1. tetragonal TiMnN in I-4m2, tetragonal: MACE-MPA-0 (machine-learned potential) formation energy per atom -0.82 eV per atom
2. monoclinic PdFe<sub>2</sub> in C2/m, monoclinic: DFT-PBEsol (remark: not the ground state) DOS near E<sub>F</sub> (about ±0.4 eV) 1.152 states/eV per atom, max. atomic spin moment m<sub>s</sub> 2.208 μB
3. hexagonal V<sub>6</sub>BiSb in P-6m2, hexagonal: PET-MAD-S 1.6 (machine-learned potential) mean atomic volume 15.9 Å³ per atom
4. trigonal ordered Ga<sub>0.5</sub>Al<sub>0.5</sub>As<sub>0.5</sub>Sb<sub>0.5</sub> in P3m1, trigonal: DFT-PBE formation energy per atom -0.23 eV per atom
5. LaZrBr<sub>2</sub>, nanosheet: DFT-PBE DOS near E<sub>F</sub> (about ±0.2 eV) 1.163 states/eV per atom
6. monoclinic HfGeSi<sub>2</sub>O<sub>8</sub> in Pm, monoclinic, under biaxial strain of +3% in the (010) plane, other dimensions fixed: optB86b-vdW hole effective mass m<sub>h</sub>* harmonically averaged over directions 1.791 m₀
7. rhombohedral LiInTe<sub>2</sub> in R3m, rhombohedral: DFT-PBE (remark: doubtful) VRH shear modulus G 10.55 GPa, modulus of elasticity (Hill average) 27.83 GPa, C<sub>11</sub> 44.94 GPa, C<sub>12</sub> 23.68 GPa, C<sub>13</sub> 13.86 GPa, C<sub>33</sub> 40.23 GPa
8. ZrHfSi2 in P21/m, on the lattice of ZrTiSi2: DFT (LDA) DOS near E<sub>F</sub> (about ±0.2 eV) 0.240 states/eV per atom
9. trigonal IrCo<sub>2</sub>Si<sub>6</sub> in P-3m1, trigonal: MACE-MPA-0 (machine-learned potential) lowest ω<sub>opt</sub>(Γ) (< 0 if imaginary) 71.95 cm⁻¹
10. LaTaCl8 in P2: PBE+D3(BJ) calculated band gap E<sub>g</sub> 2.11 eV
11. lonsdaleite (C), -0.8% biaxial strain parallel to (0001): DFT-PBE a-axis length 2.493 Å, lattice constant c 4.183 Å, mass density 3.544 g/cm3, average nearest-neighbor distance ⟨d<sub>NN</sub>⟩ 1.532 Å, minimum distance from C to its nearest neighbors 1.532 Å, d<sub>max</sub> from C to its first coordination shell 1.566 Å [experimental value: unstrained C (P63/mmc): a = 2.52, c = 4.12 Å (diffraction); unstrained C (phase not stated): density = 3.52 g/cm³ (denser of two forms listed)]
12. trigonal Ga<sub>5</sub>AlAs<sub>5</sub>P in P3m1, trigonal: DFT-PBEsol electron band mass 0.09 m₀
13. CsCl-type RuSi in Pm-3m, on the lattice of RuAl: DFT-r2SCAN (remark: without LO-TO splitting) highest Γ-point phonon frequency 173 cm⁻¹
14. Co3NiSi8 in I4/mmm, -0.75% uniaxial strain along [110]: DFT-PBE DOS near E<sub>F</sub> (about ±0.4 eV) 0.275 states/eV per atom, energy relative to the unstrained structure 0.442 meV atom⁻¹, uniaxial stress (tension positive) -1.473 GPa
15. rock-salt LaSb in Fm-3m, cubic, +1.5% biaxial strain parallel to (001): PET-OMat-S (machine-learned potential) lowest ω<sub>opt</sub>(Γ) (< 0 if imaginary) 94.68 cm⁻¹
16. cubic EuTiO<sub>3</sub>, under 6 GPa: PET-OMat-S (machine-learned potential) mean atomic volume 11.8 Å³ per atom [experimental value: EuTiO3 (Pm-3m) at ambient pressure: volume = 11.91 Å³/atom (diffraction)]
17. Tl-2201 (Tl<sub>2</sub>Ba<sub>2</sub>CuO<sub>6</sub>) in I4/mmm, tetragonal, +1.5% biaxial strain parallel to (100): DFT (LDA) (remark: doubtful) DOS near E<sub>F</sub> (about ±0.4 eV) 0.155 states/eV per atom
18. tetragonal Fe<sub>5</sub>B<sub>2</sub>Si in I4/mcm, tetragonal, [001] axis strained by +1.5%, remaining dimensions unchanged: AM05 calculated band gap E<sub>g</sub> 0.00 eV [experimental value: unstrained Fe5B2Si (I4/mcm): band gap = 0 eV (metallic, no gap)]
19. C15 MgZn2 in Fd-3m, -2% biaxial strain in the (001) plane: DFT-r2SCAN DOS near E<sub>F</sub> (about ±0.2 eV) 0.212 states/eV per atom, average in-plane stress (σ<sub>xx</sub> + σ<sub>yy</sub>)/2 (tensile > 0) -3.505 GPa
20. monoclinic ordered Hf<sub>0.5</sub>Zr<sub>0.5</sub>N in C2/m, monoclinic, +3% uniaxial strain parallel to [001]: PET-MAD-S 1.6 (machine-learned potential) mean atomic volume 12.0 Å³ per atom
21. ordered W<sub>0.5</sub>Mo<sub>0.5</sub>S<sub>2</sub>, nanosheet, +0.75% equibiaxial in-plane strain: DFT-PBE ionization energy 5.78 eV
22. Y3Ga2AlN6 in Cm: DFT-PBEsol hole effective mass m<sub>h</sub>* harmonically averaged over directions 2.197 m₀
23. K3VO4 in I-42m: DFT (LDA) mean atomic volume 18.8 Å³ per atom [experimental value: volume = 17.82 Å³/atom (diffraction)]
24. orthorhombic GaAl<sub>2</sub>AsSb<sub>2</sub> in Imm2, orthorhombic, under 3 GPa: DFT-PBEsol lowest ω<sub>opt</sub>(Γ) (< 0 if imaginary) 54.58 cm⁻¹
25. Cd3SnTe4 in Imma: PET-OMAD-S (machine-learned potential) VRH shear modulus G 22.61 GPa, modulus of elasticity (Hill average) 58.84 GPa, highest Γ-point phonon frequency of the simulation cell 126.9 cm⁻¹, ΔE vs. P4/mmm order -4.133 meV atom⁻¹, Poisson's ratio ν<sub>H</sub> in the Hill approximation 0.301, isotropic aggregate V<sub>P</sub> 3.319 km s⁻¹
26. rhombohedral ordered AlP<sub>0.6</sub>As<sub>0.4</sub> in R3m, rhombohedral, under biaxial strain of +4.5% in the (0001) plane, other dimensions fixed: DFT-PBEsol electron band mass 0.34 m₀
27. L11 PtCu in R-3m, rhombohedral, +2% biaxial strain parallel to (0001): EAM (force field) energy relative to the unstrained structure 10.06 meV atom⁻¹, average in-plane stress (σ<sub>xx</sub> + σ<sub>yy</sub>)/2 (tensile > 0) 6.135 GPa
28. cubic Pt<sub>3</sub>Bi<sub>2</sub>Se<sub>2</sub> in I2<sub>1</sub>3, cubic, +2% uniaxial strain parallel to [110]: SevenNet-0 (machine-learned potential) mean atomic volume 23.1 Å³ per atom
29. tetragonal La<sub>2</sub>PbHfO<sub>6</sub> in P4/mmm, tetragonal: DFT-r2SCAN formation energy per atom -2.66 eV per atom
30. akimotoite (MgSiO<sub>3</sub>), -3% biaxial strain parallel to (0001): DFT-PBE mean atomic volume 8.7 Å³ per atom [experimental value: unstrained MgSiO3 (R-3): volume = 8.75 Å³/atom (diffraction)]
31. SnZrTe<sub>4</sub>, nanosheet, +3% equibiaxial in-plane strain: DFT-PBE average nearest-neighbor distance ⟨d<sub>NN</sub>⟩ 2.945 Å, distance between the outermost atomic planes 3.471 Å, minimum distance from Te to its nearest neighbors 2.932 Å, d<sub>max</sub> from Te to its first coordination shell 3.095 Å
32. monoclinic RuNiGe<sub>2</sub> in P2<sub>1</sub>, monoclinic, under 8 GPa: MACE-MPA-0 (machine-learned potential) mean atomic volume 13.1 Å³ per atom